DFT results

Q: What does HSEsol give for rutile (titania)?
A: The calculated bandgap is 3.33 eV.
When it is measured, the band gap is 3.05 eV (rutile, approximate).

Q: What does r²SCAN give for the (110) surface of Pb2SSe in P4/mmm (9.0 Å film)?
A: The calculated bandgap is 0.92 eV.
Experimentally, bulk PbS0.5Se0.5 (alloy, Fm-3m) has a band gap of 0.33 eV (300 K).

Q: What does r2SCAN+rVV10 give for tetragonal TaAg in P4/nmm, no. 129?
A: The calculated bandgap is 0.00 eV.

Q: What does GGA-PBE give for the (010) surface of Cd4SSe3 in Cm (6.5 Å film)?
A: The calculated bandgap is 1.75 eV.

Task: estimate the HSE06+D3(BJ)-ATM result for rhombohedral ordered Sc0.5In0.5N in R3m, no. 160.
Answer: calculated bandgap 2.29 eV

Task: estimate the HSE06@PBE result for a (110)-oriented surface of cassiterite (stannic oxide) (10.2 Å thick).
Answer: calculated bandgap 2.11 eV
In the lab, bulk SnO2 (P42/mnm) shows a band gap of 3.64 eV.

Q: What does HSE06+D3(BJ) give for monoclinic ordered Mg0.25Zn0.75O in Pm, no. 6?
A: The calculated bandgap is 3.00 eV.
In experiments on Mg0.25Zn0.75O (alloy, wurtzite, P63mc), the band gap is 3.8 eV (film, 300 K, optical absorption).

Task: estimate the PBE0@PBE result for cubic SrHF (strontium hydride fluoride) in F-43m, no. 216.
Answer: calculated bandgap 6.60 eV

Task: estimate the HSE06@PBE result for a (110)-oriented surface of orthorhombic tridymite (silicon dioxide) in C2221, no. 20 (8.7 Å thick).
Answer: calculated bandgap 7.04 eV
As measured, bulk SiO2 (phase not stated) has a band gap of 9.0 eV (300 K).

Q: What does HSE give for a (100)-oriented surface of tetragonal CdBe4Se5 in I-4m2, no. 119 (7.4 Å thick)?
A: The calculated bandgap is 2.46 eV.

Task: estimate the HSE result for a (10-10)-oriented surface of silicon-XII (H-capped slab of thickness 8.9 Å).
Answer: calculated bandgap 1.40 eV
Measurements on bulk Si (crystalline, Fd-3m) find a band gap of 1.1 eV.

Task: estimate the GGA-PBE result for the (111) surface of diamond-cubic Ge in Fd-3m (19.7 Å film, hydrogen-capped).
Answer: calculated bandgap 0.35 eV

Task: estimate the SCAN result for the (110) surface of ZrCoBi in F-43m (4.4 Å film).
Answer: calculated bandgap 0.32 eV

Task: estimate the DFT-LDA result for a sheet of ZnSnS2 in R3m (3 layers).
Answer: calculated bandgap 0.96 eV

Q: What does DFT-LDA give for a (110)-oriented surface of L10 iron platinum (11.4 Å thick)?
A: The calculated bandgap is 0.00 eV.

Task: estimate the GGA-PBEsol result for a (110)-oriented surface of zinc blende tin carbide (H-capped slab of thickness 3.6 Å).
Answer: calculated bandgap 2.93 eV